HSEsol gives alpha-MgSO4 an atomic volume of 10.9 Å3/atom. As measured, it has a volume of 11.03 Å³/atom (300 K, diffraction).